Relaxed structures from a DFT study of Se on O's site in SrBi2Ta2O9 (Cmc21)

They can include metastable forms and reference structures, such as a clean host or a free molecule. Learned potentials proposed many of the starting structures, and made any amorphous part.

A periodic cell (Bi36O161SeSr18Ta36, charge +5, atomic moments summing to 0.8 μB), relaxed in r2SCAN:
252
Lattice="12.5713 8.3291 0 12.5713 -8.3291 0 0 0 -16.6749" pbc="T T T"
Bi 17.593 -1.102 -16.481
Bi 7.501 -1.223 -16.439
Bi 20.055 1.578 -16.374
Bi 17.608 4.347 -16.337
Bi 7.605 4.561 -16.331
O 10.448 -2.723 -15.49
O 14.72 -2.726 -15.494
O 2.292 0.094 -15.477
O 22.96 0.064 -15.479
O 10.455 2.841 -15.518
O 14.739 2.856 -15.506
O 10.81 -5.55 -15.382
O 14.451 -5.533 -15.364
O 10.867 0.042 -15.41
O 14.401 0.039 -15.38
O 6.238 0.201 -15.403
O 10.897 5.58 -15.402
O 14.311 5.615 -15.397
O 6.308 -2.68 -15.133
O 18.786 -2.666 -15.11
O 18.823 0.104 -15.149
O 5.133 2.715 -15.124
O 18.805 2.857 -15.104
O 8.62 4.612 -14.158
O 12.585 -7.244 -14.122
O 12.586 -1.624 -14.123
O 8.629 -1.01 -14.087
O 12.591 3.94 -14.075
O 16.545 4.556 -14.064
Ta 14.405 -6.984 -14.021
Sr 12.562 -4.145 -14.007
Ta 10.53 -1.388 -14.025
Ta 14.622 -1.355 -14.013
Sr 12.582 1.421 -14.02
Ta 22.887 1.412 -14.002
O 21.076 1.72 -13.989
Ta 10.449 4.167 -14.019
Ta 14.679 4.172 -14.002
Sr 12.542 6.85 -13.975
O 16.569 -1.301 -13.916
Se 4.911 1.754 -13.736
Bi 17.266 -3.423 -13.591
Bi 7.543 -4.298 -13.526
Bi 4.998 -1.677 -13.529
Bi 20.187 -1.446 -13.462
Bi 7.876 0.943 -13.486
Bi 17.66 1.291 -13.542
O 14.604 -2.875 -12.752
O 10.427 2.677 -12.769
O 10.509 -2.85 -12.742
O 2.19 -0.063 -12.748
O 23.031 -0.075 -12.743
O 5.982 2.6 -12.706
O 14.686 2.698 -12.729
O 10.886 -5.634 -12.641
O 14.336 -5.64 -12.625
O 10.899 -0.06 -12.647
O 14.287 -0.047 -12.614
O 10.863 5.485 -12.615
O 14.289 5.509 -12.614
O 6.361 -0.16 -12.437
O 6.295 -2.902 -12.312
O 18.814 -2.703 -12.334
O 18.931 0.014 -12.306
O 18.826 2.722 -12.335
O 8.626 -4.523 -11.391
O 21.198 -1.755 -11.356
O 8.655 0.945 -11.428
O 16.536 -4.342 -11.335
O 12.557 -3.976 -11.298
O 3.969 -1.773 -11.345
O 16.544 1.06 -11.268
O 12.547 1.637 -11.319
O 12.585 7.208 -11.329
Ta 10.483 -4.176 -11.232
Ta 14.686 -4.165 -11.209
Ta 2.123 -1.396 -11.221
Sr 12.574 -1.417 -11.184
Ta 10.546 1.387 -11.224
Ta 14.703 1.386 -11.218
Sr 12.591 4.166 -11.215
Ta 10.509 6.937 -11.226
Sr 12.547 -6.926 -11.146
Bi 20.107 1.581 -10.773
Bi 7.516 -1.258 -10.721
Bi 17.592 -1.137 -10.678
Bi 17.584 4.314 -10.727
Bi 7.586 4.428 -10.639
Bi 4.925 1.551 -10.456
O 10.459 -2.705 -9.958
O 14.624 -2.68 -9.954
O 2.158 0.087 -9.961
O 10.434 2.857 -9.981
O 14.649 2.866 -9.953
O 23.041 0.08 -9.944
O 10.892 5.62 -9.852
O 10.833 -5.51 -9.833
O 14.326 -5.501 -9.836
O 10.86 0.053 -9.844
O 14.261 0.065 -9.844
O 14.281 5.618 -9.832
O 6.307 2.899 -9.569
O 18.849 2.879 -9.55
O 6.278 -2.695 -9.536
O 18.861 -2.617 -9.518
O 6.247 0.078 -9.536
O 18.898 0.132 -9.515
O 8.627 4.572 -8.663
O 16.519 -0.997 -8.555
O 12.61 -7.175 -8.536
O 12.561 -1.607 -8.508
O 8.608 -1.004 -8.541
O 3.969 1.739 -8.51
O 21.166 1.755 -8.477
O 12.537 3.932 -8.525
Ta 10.505 4.178 -8.45
O 16.526 4.526 -8.514
Ta 14.615 -6.935 -8.418
Sr 12.57 -4.142 -8.425
Ta 10.468 -1.372 -8.442
Ta 14.661 -1.363 -8.445
Sr 12.58 1.396 -8.414
Ta 22.997 1.412 -8.433
Ta 14.681 4.188 -8.441
Sr 12.563 6.952 -8.408
Bi 7.557 -4.321 -7.98
Bi 17.602 1.255 -7.958
Bi 17.61 -4.259 -7.912
Bi 5.015 -1.562 -7.949
Bi 20.132 -1.481 -7.933
Bi 7.607 1.208 -7.934
O 10.462 -2.851 -7.173
O 14.676 -2.844 -7.177
O 2.118 -0.08 -7.167
O 23.053 -0.067 -7.168
O 10.419 2.71 -7.191
O 14.664 2.708 -7.175
O 10.897 -5.602 -7.067
O 10.858 -0.041 -7.066
O 14.28 -0.038 -7.056
O 10.832 5.503 -7.063
O 14.264 5.504 -7.057
O 14.288 -5.602 -7.049
O 6.313 -2.859 -6.776
O 18.872 -2.843 -6.762
O 6.278 -0.077 -6.777
O 18.864 -0.065 -6.76
O 6.327 2.699 -6.789
O 18.843 2.718 -6.766
O 8.624 -4.563 -5.782
O 16.544 -4.499 -5.803
O 3.956 -1.775 -5.761
O 8.619 1.007 -5.795
O 16.535 1.034 -5.753
Ta 10.473 -4.178 -5.67
Ta 14.686 -4.159 -5.665
O 12.583 -3.93 -5.716
O 21.188 -1.734 -5.746
Ta 2.108 -1.398 -5.66
Sr 12.568 -1.392 -5.657
Ta 10.486 1.386 -5.667
Ta 14.684 1.385 -5.67
O 12.556 1.643 -5.744
Ta 10.474 6.937 -5.661
O 12.572 7.182 -5.735
Sr 12.567 -6.941 -5.627
Sr 12.572 4.168 -5.644
Bi 5.1 1.551 -5.26
Bi 17.622 4.294 -5.261
Bi 7.586 -1.232 -5.237
Bi 17.602 -1.204 -5.197
Bi 20.147 1.579 -5.2
Bi 7.587 4.341 -5.202
O 10.438 -2.711 -4.387
O 14.707 -2.696 -4.388
O 2.115 0.069 -4.37
O 23.016 0.073 -4.378
O 10.448 2.864 -4.392
O 14.691 2.86 -4.388
O 10.854 -5.507 -4.284
O 14.325 -5.503 -4.272
O 10.853 0.062 -4.288
O 14.278 0.062 -4.286
O 10.876 5.606 -4.281
O 14.278 5.612 -4.276
O 6.32 0.091 -4.069
O 6.332 -2.721 -4.04
O 18.892 -2.655 -4.024
O 18.892 0.077 -3.984
O 6.35 2.85 -4.035
O 18.843 2.853 -4.001
O 12.548 -7.17 -2.953
O 12.557 -1.61 -3.009
O 8.635 -0.976 -2.998
O 16.532 -1.011 -2.96
O 21.174 1.78 -2.99
O 12.592 3.943 -2.961
O 8.629 4.563 -2.972
O 16.532 4.562 -2.985
Ta 10.458 -6.925 -2.893
Ta 14.678 -6.915 -2.888
Sr 12.566 -4.147 -2.889
Ta 10.493 -1.372 -2.897
Ta 14.674 -1.355 -2.899
Sr 12.574 1.409 -2.885
Ta 10.48 4.195 -2.886
Ta 14.665 4.193 -2.902
Sr 12.58 6.965 -2.879
O 3.969 1.735 -2.834
Bi 5.008 -1.675 -2.579
Bi 7.631 1.213 -2.567
Bi 20.127 -1.528 -2.534
Bi 17.596 1.261 -2.488
Bi 7.565 -4.34 -2.437
Bi 17.622 -4.315 -2.444
O 10.498 -2.833 -1.584
O 14.561 -2.804 -1.597
O 23 -0.057 -1.577
O 2.051 -0.039 -1.572
O 10.519 2.718 -1.608
O 14.702 2.725 -1.608
O 10.853 -5.584 -1.509
O 14.223 -5.592 -1.504
O 10.918 -0.038 -1.517
O 14.268 -0.03 -1.511
O 10.894 5.53 -1.503
O 14.277 5.53 -1.493
O 6.315 -0.123 -1.402
O 6.293 -2.854 -1.251
O 18.871 -2.801 -1.252
O 18.902 -0.039 -1.252
O 6.286 2.621 -1.264
O 18.823 2.711 -1.227
O 16.495 -4.452 -0.452
O 3.98 -1.712 -0.267
O 8.647 0.97 -0.296
O 16.544 0.995 -0.274
Bi 4.931 1.242 -0.284
Sr 12.533 -6.925 -0.175
O 8.602 -4.531 -0.227
Ta 10.454 -4.183 -0.114
Ta 14.683 -4.167 -0.142
O 12.567 -3.988 -0.081
O 21.206 -1.897 -0.117
Ta 2.142 -1.402 -0.113
Sr 12.59 -1.415 -0.137
Ta 10.462 1.365 -0.134
Ta 14.679 1.404 -0.14
O 12.627 1.608 -0.127
Sr 12.579 4.144 -0.095
Ta 10.52 6.934 -0.093
O 12.553 7.22 -0.093

A periodic cell (Bi16O71SeSr8Ta16, charge +6), relaxed in HSE06 with forces of up to 0.12 eV/Å left:
112
Lattice="0 0 -11.1166 0 11.1055 -5.5583 12.5713 -2.7764 0" pbc="T T T"
O 10.462 8.393 -15.518
O 1.727 8.364 -15.425
O 6.289 8.579 -15.203
O 8.662 4.572 -14.166
O 0.036 6.722 -14.064
O 3.984 7.354 -14.102
Ta 10.525 4.18 -13.99
Ta 2.078 6.952 -14.004
Sr 0.013 9.677 -14.018
Bi 7.659 6.807 -13.463
Bi 4.958 9.289 -13.463
Bi 5.084 4.149 -13.435
O 1.678 2.718 -12.658
O 10.441 2.717 -12.743
O 2.148 5.486 -12.746
O 1.736 8.311 -12.658
O 10.415 8.251 -12.748
O 10.898 5.512 -12.649
O 6.435 5.428 -12.345
O 6.309 8.159 -12.332
O 6.174 2.62 -12.245
O 8.668 0.981 -11.36
O 3.895 3.659 -11.386
O 0.008 4.441 -11.371
O 3.976 9.321 -11.361
Sr 12.528 -1.42 -11.276
Bi 4.609 1.485 -11.327
O 8.684 6.42 -11.291
Ta 2.145 9.733 -11.254
O 0.015 9.982 -11.334
Ta 10.52 1.378 -11.226
Ta 2.041 4.167 -11.236
Sr 0.036 6.955 -11.227
Ta 10.583 6.951 -11.221
Bi 7.584 -1.494 -11.01
Bi 7.759 4.537 -10.741
Bi 5.062 7.092 -10.664
O 2.117 0.079 -9.971
O 2.139 5.601 -9.962
O 10.463 8.397 -9.963
O 10.912 0.03 -9.875
O 1.559 2.817 -9.904
O 10.496 2.832 -9.95
O 10.934 5.596 -9.875
O 1.758 8.389 -9.882
O 6.318 5.564 -9.569
O 5.894 0.846 -9.46
O 6.295 8.406 -9.542
O 3.807 2.122 -8.911
O 8.633 -0.957 -8.593
O 8.69 4.616 -8.59
O 12.562 -1.669 -8.511
Ta 10.471 -1.395 -8.467
Ta 1.888 1.418 -8.492
Ta 10.535 4.186 -8.453
O 0.038 6.73 -8.549
Ta 2.076 6.987 -8.466
O 3.991 7.256 -8.506
Sr 12.557 1.447 -8.445
Sr 0.02 9.715 -8.435
Se 5.054 1.247 -8.021
Bi 8.116 1.033 -7.906
Bi 4.729 4.53 -7.874
Bi 7.651 6.673 -7.915
Bi 5.003 9.438 -7.947
O 5.954 2.636 -7.557
O 2.175 -0.018 -7.223
O 10.513 2.716 -7.187
O 2.116 5.492 -7.211
O 10.483 8.283 -7.182
O 10.869 -0.043 -7.123
O 1.708 2.739 -7.101
O 10.903 5.515 -7.089
O 1.719 8.295 -7.095
O 6.497 0.03 -6.985
O 6.255 5.492 -6.771
O 6.381 8.255 -6.755
O 3.97 3.95 -5.891
O 8.711 1.032 -5.834
O 0.032 4.391 -5.763
O 8.65 6.557 -5.81
O 3.941 9.342 -5.811
Sr 0.01 1.402 -5.651
Ta 2.1 4.178 -5.672
Ta 10.533 6.915 -5.675
Sr 0.03 6.952 -5.663
Ta 2.102 9.696 -5.665
O 0.002 9.943 -5.746
Ta 10.586 1.403 -5.641
Bi 7.514 -1.169 -5.051
Bi 5.039 7.141 -5.131
Bi 7.615 4.433 -5.017
Bi 4.943 1.565 -4.755
O 2.169 0.078 -4.424
O 10.533 2.837 -4.387
O 2.11 5.629 -4.399
O 10.899 0.032 -4.312
O 1.808 2.816 -4.325
O 10.887 5.584 -4.315
O 6.363 5.792 -3.955
O 6.233 0.093 -3.91
O 6.25 2.998 -3.943
O 8.614 -0.999 -2.989
O 0.03 1.139 -3.017
Ta 10.461 -1.365 -2.895
Ta 1.997 1.383 -2.887
O 3.97 1.689 -2.857
Sr 0.017 4.187 -2.877
Bi 7.607 1.236 -2.162
O 2.093 -0.063 -1.618
O 10.895 -0.041 -1.553
O 6.29 -0.142 -1.083

A periodic cell (Bi16O71SeSr8Ta16, charge +5, net moment 1 μB), relaxed in HSE06 with forces of up to 0.11 eV/Å left:
112
Lattice="0 0 -11.1166 0 11.1055 -5.5583 12.5713 -2.7764 0" pbc="T T T"
O 10.457 8.368 -15.464
O 1.741 8.371 -15.403
O 6.354 8.428 -15.075
O 8.616 4.497 -14.211
O 12.519 3.985 -14.106
Ta 10.506 4.158 -13.994
Sr 12.524 6.83 -13.989
Ta 2.102 6.962 -13.996
O 3.952 7.273 -14.049
Bi 7.575 6.803 -13.574
Bi 5.055 9.498 -13.537
Bi 5.056 4.058 -13.391
O 10.497 2.709 -12.711
O 1.959 5.528 -12.699
O 10.437 8.247 -12.709
O 1.702 2.734 -12.633
O 10.809 5.499 -12.634
O 1.68 8.298 -12.634
O 6.296 8.182 -12.359
O 6.236 2.572 -12.321
O 6.361 5.484 -12.332
O 3.913 3.969 -11.521
O 8.657 0.978 -11.439
O 3.959 9.327 -11.392
Sr 12.531 -1.378 -11.293
Bi 4.927 1.171 -11.304
O 12.562 7.162 -11.294
Ta 10.488 1.371 -11.209
O 12.566 1.567 -11.228
Ta 2.09 4.181 -11.229
O 8.651 6.432 -11.197
Sr 0.007 6.912 -11.236
Ta 10.535 6.925 -11.191
Ta 2.128 9.711 -11.244
Bi 5.037 7.153 -10.884
Bi 7.501 -1.214 -10.85
Bi 7.665 4.582 -10.692
O 2.274 0.08 -9.882
O 10.452 2.823 -9.92
O 2.119 5.577 -9.901
O 10.934 5.563 -9.854
O 10.466 8.37 -9.92
O 10.83 -0.012 -9.845
O 6.208 0.155 -9.836
O 1.828 2.764 -9.828
O 1.797 8.347 -9.85
O 6.22 5.642 -9.562
O 6.223 8.412 -9.61
O 5.045 2.674 -9.516
O 8.656 4.65 -8.554
O 12.569 -1.706 -8.539
O 8.578 -1.012 -8.468
Ta 1.803 1.362 -8.453
O 0.028 6.712 -8.522
Ta 10.406 -1.403 -8.435
Sr 12.557 1.438 -8.447
Ta 10.472 4.199 -8.436
Ta 1.989 6.981 -8.433
O 3.989 7.057 -8.355
Sr 0.017 9.744 -8.431
Se 4.869 1.807 -8.094
Bi 4.704 4.977 -8.032
Bi 5.024 9.418 -8.015
Bi 7.863 0.977 -7.871
Bi 7.688 6.844 -7.817
O 2.141 -0.042 -7.163
O 10.471 2.709 -7.183
O 2.03 5.482 -7.166
O 10.525 8.284 -7.155
O 10.917 -0.087 -7.119
O 6.027 2.575 -7.146
O 1.762 2.709 -7.087
O 10.931 5.515 -7.075
O 1.727 8.314 -7.064
O 6.387 -0.187 -6.878
O 6.244 5.646 -6.779
O 6.349 8.324 -6.734
O 8.679 0.937 -5.893
O 12.542 1.585 -5.752
O 3.967 4.046 -5.79
O 8.666 6.591 -5.844
O 3.97 9.412 -5.788
Ta 10.572 1.382 -5.664
Ta 10.541 6.93 -5.66
O 0.026 9.978 -5.658
Sr 0.001 1.383 -5.583
Ta 2.149 4.172 -5.649
Sr 0.022 6.929 -5.629
Ta 2.129 9.722 -5.633
Bi 7.518 -1.244 -5.152
Bi 5.064 7.147 -5.108
Bi 7.587 4.349 -5.038
Bi 4.947 1.519 -4.842
O 2.121 0.027 -4.372
O 10.449 2.788 -4.38
O 2.021 5.61 -4.352
O 10.858 0.01 -4.308
O 1.784 2.795 -4.311
O 10.832 5.572 -4.317
O 6.278 0.075 -4.006
O 6.335 2.859 -4.025
O 6.362 5.731 -3.99
O 8.619 -0.997 -2.956
O 0.031 1.159 -2.989
Ta 10.454 -1.354 -2.881
Ta 2.03 1.394 -2.867
O 3.971 1.664 -2.922
Sr 0.019 4.194 -2.875
Bi 7.663 1.228 -2.403
O 2.065 -0.037 -1.562
O 10.904 -0.035 -1.537
O 6.304 -0.129 -1.371

A periodic cell (Bi16O71SeSr8Ta16, charge +4), relaxed in HSE06:
112
Lattice="0 0 -11.1166 0 11.1055 -5.5583 12.5713 -2.7764 0" pbc="T T T"
O 10.44 8.385 -15.46
O 1.734 8.389 -15.397
O 6.375 8.394 -15.078
O 8.612 4.517 -14.192
O 12.508 3.99 -14.115
O 3.945 7.255 -14.064
Ta 10.505 4.169 -13.996
Sr 12.526 6.872 -13.995
Ta 2.097 6.978 -13.997
Bi 7.571 6.794 -13.578
Bi 5.064 9.515 -13.524
Bi 5.061 4.013 -13.407
O 10.492 2.722 -12.71
O 1.944 5.546 -12.702
O 10.434 8.275 -12.704
O 1.692 2.749 -12.631
O 10.819 5.518 -12.637
O 1.675 8.321 -12.639
O 6.255 2.55 -12.346
O 6.359 5.465 -12.334
O 6.296 8.157 -12.342
O 8.677 0.953 -11.455
O 3.908 3.983 -11.533
O 3.957 9.354 -11.414
Sr 12.546 -1.373 -11.274
O 12.562 7.176 -11.288
Bi 5.016 1.156 -11.241
Ta 10.498 1.383 -11.213
O 12.563 1.587 -11.232
Ta 2.089 4.195 -11.235
O 8.654 6.437 -11.201
Sr 0.016 6.93 -11.226
Ta 10.533 6.94 -11.199
Ta 2.132 9.725 -11.241
Bi 7.572 -1.284 -10.858
Bi 5.066 7.093 -10.849
Bi 7.681 4.569 -10.714
O 2.252 0.101 -9.873
O 10.445 2.831 -9.923
O 2.101 5.598 -9.915
O 10.927 5.584 -9.86
O 10.459 8.38 -9.917
O 10.85 0.005 -9.847
O 6.327 0.078 -9.842
O 1.822 2.797 -9.824
O 1.812 8.365 -9.847
O 5.22 2.622 -9.571
O 6.261 5.634 -9.566
O 6.233 8.402 -9.602
O 8.665 4.647 -8.559
O 12.566 -1.676 -8.547
O 8.589 -0.961 -8.486
O 0.019 6.749 -8.544
Ta 10.406 -1.367 -8.432
Ta 1.819 1.414 -8.428
Sr 12.545 1.471 -8.447
Ta 10.498 4.211 -8.438
Ta 2.033 6.985 -8.427
Sr 0.026 9.749 -8.428
O 3.988 7.003 -8.338
Se 4.658 1.724 -8.191
Bi 4.707 4.79 -7.96
Bi 5.041 9.402 -7.989
Bi 7.689 1.013 -7.917
Bi 7.662 6.783 -7.849
O 10.497 2.735 -7.177
O 1.962 5.495 -7.174
O 10.923 -0.059 -7.107
O 2.121 -0.002 -7.142
O 5.81 2.486 -7.104
O 1.65 2.748 -7.059
O 10.924 5.538 -7.076
O 1.736 8.328 -7.065
O 10.536 8.298 -7.146
O 6.401 -0.255 -6.834
O 6.267 5.552 -6.783
O 6.332 8.264 -6.737
O 8.654 0.977 -5.93
O 3.912 4.13 -5.854
O 8.664 6.584 -5.844
O 3.966 9.41 -5.774
Ta 10.518 1.396 -5.672
O 12.524 1.626 -5.704
Ta 10.526 6.947 -5.656
O 0.024 9.984 -5.654
Sr 12.551 -1.384 -5.584
Ta 2.075 4.195 -5.644
Sr 0.013 6.953 -5.641
Ta 2.129 9.741 -5.624
Bi 7.535 -1.274 -5.163
Bi 5.07 7.129 -5.104
Bi 7.611 4.331 -5.038
Bi 4.962 1.485 -4.891
O 2.127 0.041 -4.362
O 10.4 2.808 -4.38
O 10.832 0.029 -4.311
O 1.779 2.814 -4.305
O 2.003 5.633 -4.349
O 10.829 5.586 -4.314
O 6.32 2.853 -4.077
O 6.303 0.065 -4.023
O 6.368 5.708 -3.998
O 0.03 1.173 -3
Ta 10.473 -1.35 -2.878
O 8.634 -0.994 -2.935
Ta 2.049 1.406 -2.863
O 3.964 1.696 -2.927
Sr 0.006 4.204 -2.882
Bi 7.685 1.179 -2.414
O 2.061 -0.022 -1.557
O 10.923 -0.025 -1.538
O 6.355 -0.182 -1.376

A periodic cell (Bi16O71SeSr8Ta16, charge +3, net moment 1 μB), relaxed in HSE06:
112
Lattice="0 0 -11.1166 0 11.1055 -5.5583 12.5713 -2.7764 0" pbc="T T T"
O 10.458 8.384 -15.469
O 1.732 8.35 -15.443
O 6.352 8.434 -15.072
O 8.65 4.513 -14.069
O 0.001 6.741 -14.113
O 3.944 7.325 -14.06
Ta 10.498 4.161 -13.994
Sr 12.546 6.855 -14.032
Ta 2.088 6.961 -14.014
Bi 7.587 6.747 -13.526
Bi 5.081 4.021 -13.405
Bi 5.059 9.392 -13.432
O 1.697 2.734 -12.661
O 10.528 2.71 -12.71
O 2.031 5.511 -12.718
O 1.678 8.304 -12.656
O 10.323 8.267 -12.714
O 10.882 5.513 -12.648
O 6.255 2.57 -12.286
O 6.382 5.416 -12.321
O 6.32 8.141 -12.299
O 3.92 3.85 -11.465
O 8.679 0.965 -11.399
O 3.935 9.308 -11.351
Sr 12.543 -1.408 -11.325
Ta 2.103 4.157 -11.259
O 0.015 4.357 -11.257
O 12.538 7.211 -11.347
Bi 4.969 1.198 -11.247
Ta 10.502 1.365 -11.215
O 8.669 6.4 -11.238
Sr 0.012 6.902 -11.236
Ta 10.548 6.942 -11.23
Ta 2.112 9.698 -11.247
Bi 7.55 -1.175 -10.752
Bi 7.711 4.554 -10.704
Bi 5.055 7.037 -10.668
O 1.981 0.037 -9.948
O 10.883 -0.009 -9.859
O 1.753 2.76 -9.856
O 10.486 2.818 -9.931
O 2.124 5.588 -9.937
O 10.937 5.577 -9.873
O 1.692 8.363 -9.886
O 10.458 8.372 -9.937
O 6.247 0.175 -9.81
O 6.278 8.432 -9.579
O 6.316 5.606 -9.506
O 5.209 2.458 -9.251
O 8.564 -0.92 -8.563
O 8.68 4.608 -8.563
O 3.956 7.31 -8.564
O 12.49 -1.698 -8.457
Ta 1.762 1.349 -8.502
Sr 12.55 1.448 -8.473
Ta 10.512 4.206 -8.452
O 0.037 6.708 -8.522
Ta 2.082 6.949 -8.473
Ta 10.359 -1.366 -8.443
Sr 0.017 9.738 -8.444
Se 4.379 1.356 -8.185
Bi 5.015 9.447 -8.026
Bi 7.597 1.23 -7.792
Bi 7.661 6.869 -7.828
Bi 5.049 4.327 -7.665
O 2.117 -0.047 -7.184
O 10.512 2.727 -7.179
O 2.121 5.501 -7.172
O 10.511 8.296 -7.163
O 10.881 -0.055 -7.105
O 1.738 2.726 -7.122
O 10.894 5.523 -7.085
O 1.724 8.302 -7.096
O 6.395 -0.17 -6.771
O 6.297 8.281 -6.775
O 6.386 2.872 -6.712
O 6.359 5.62 -6.647
O 8.658 1.057 -5.877
O 0.013 4.386 -5.778
O 8.663 6.641 -5.84
O 3.952 9.465 -5.786
Ta 10.53 1.393 -5.689
O 3.961 3.912 -5.745
Ta 2.082 4.173 -5.673
Sr 0.006 6.944 -5.67
Ta 10.525 6.945 -5.661
O 12.553 7.161 -5.745
Ta 2.103 9.689 -5.697
Sr 12.562 -1.381 -5.617
Bi 7.561 -1.25 -5.153
Bi 7.609 4.324 -5.083
Bi 5.105 7.15 -5.105
Bi 5.108 1.606 -5.026
O 2.092 0.038 -4.397
O 10.481 2.81 -4.384
O 2.07 5.596 -4.373
O 10.861 0.036 -4.332
O 1.732 2.804 -4.333
O 10.832 5.573 -4.317
O 6.364 0.117 -4.023
O 6.351 5.703 -3.968
O 6.383 2.898 -3.927
O 8.648 -0.987 -2.965
O 0.01 1.166 -3.004
O 3.961 1.712 -2.991
Ta 10.489 -1.361 -2.894
Ta 2.09 1.398 -2.912
Sr 0.011 4.187 -2.882
Bi 7.649 1.204 -2.416
O 2.064 -0.04 -1.608
O 10.911 -0.026 -1.548
O 6.303 -0.107 -1.341

A periodic cell (Bi16O71SeSr8Ta16, charge +2), relaxed in HSE06:
112
Lattice="0 0 -11.1166 0 11.1055 -5.5583 12.5713 -2.7764 0" pbc="T T T"
O 10.458 8.389 -15.471
O 1.72 8.365 -15.443
O 6.394 8.364 -15.1
O 12.559 3.971 -14.107
O 8.641 4.519 -14.055
O 3.941 7.284 -14.11
Ta 10.482 4.17 -13.998
Sr 12.55 6.878 -14.038
Ta 2.095 6.972 -14.029
Bi 7.567 6.749 -13.561
Bi 5.118 9.467 -13.491
Bi 5.069 3.967 -13.386
O 10.511 2.721 -12.706
O 1.692 2.753 -12.66
O 2.035 5.528 -12.716
O 10.878 5.527 -12.65
O 1.693 8.327 -12.667
O 10.33 8.283 -12.709
O 6.262 2.551 -12.262
O 6.366 5.42 -12.334
O 6.342 8.153 -12.306
O 8.686 0.95 -11.388
O 3.915 3.856 -11.43
O 12.533 7.218 -11.35
O 3.948 9.358 -11.368
Sr 12.546 -1.406 -11.319
Ta 2.098 4.181 -11.264
O 0.009 4.384 -11.267
Ta 2.13 9.718 -11.259
Ta 10.504 1.373 -11.221
O 8.667 6.413 -11.24
Sr 0.017 6.927 -11.245
Ta 10.545 6.95 -11.237
Bi 5.038 1.166 -11.094
Bi 7.608 -1.265 -10.793
Bi 7.693 4.569 -10.736
Bi 5.063 7.068 -10.705
O 10.901 0.002 -9.862
O 1.951 0.059 -9.943
O 1.728 2.791 -9.852
O 10.483 2.823 -9.927
O 2.108 5.606 -9.937
O 10.929 5.585 -9.876
O 1.699 8.381 -9.897
O 10.456 8.378 -9.934
O 6.326 0.023 -9.774
O 6.275 8.445 -9.585
O 6.31 5.63 -9.543
O 5.437 2.396 -9.225
O 8.588 -0.931 -8.572
O 8.667 4.603 -8.565
O 3.95 7.334 -8.578
O 12.496 -1.695 -8.456
Ta 1.78 1.404 -8.491
Sr 12.535 1.479 -8.471
Ta 10.503 4.216 -8.459
O 0.031 6.737 -8.523
Ta 2.088 6.971 -8.473
Ta 10.385 -1.355 -8.444
Sr 0.02 9.743 -8.448
Se 4.338 1.37 -8.151
Bi 5.023 9.457 -8.014
Bi 7.568 1.199 -7.865
Bi 7.62 6.815 -7.849
Bi 5.016 4.191 -7.693
O 2.116 0.001 -7.167
O 10.51 2.746 -7.178
O 2.11 5.52 -7.173
O 10.511 8.311 -7.157
O 10.89 -0.037 -7.106
O 1.628 2.775 -7.107
O 10.878 5.537 -7.092
O 1.731 8.322 -7.096
O 6.419 -0.2 -6.786
O 6.284 8.258 -6.783
O 6.397 2.837 -6.66
O 6.333 5.557 -6.678
O 8.653 1.053 -5.905
O 8.651 6.647 -5.846
O 12.543 7.16 -5.753
O 3.946 9.494 -5.767
Ta 10.506 1.404 -5.691
O 12.557 1.656 -5.748
O 3.929 3.9 -5.743
Ta 2.053 4.18 -5.68
Ta 10.51 6.95 -5.667
Sr -0.001 6.965 -5.673
Ta 2.1 9.718 -5.687
Sr 12.553 -1.378 -5.622
Bi 7.574 -1.257 -5.158
Bi 7.585 4.288 -5.104
Bi 5.096 7.098 -5.109
Bi 5.104 1.594 -5.046
O 2.088 0.048 -4.389
O 10.44 2.821 -4.38
O 2.047 5.61 -4.377
O 10.85 0.045 -4.333
O 1.709 2.817 -4.329
O 10.825 5.582 -4.317
O 6.37 0.11 -4.029
O 6.329 5.668 -3.982
O 6.375 2.884 -3.918
O 8.649 -0.987 -2.951
O 0.003 1.172 -3.003
O 3.948 1.732 -2.996
Ta 10.49 -1.355 -2.895
Ta 2.087 1.412 -2.912
Sr 0.003 4.204 -2.892
Bi 7.639 1.193 -2.401
O 2.051 -0.022 -1.603
O 10.917 -0.015 -1.55
O 6.333 -0.135 -1.313
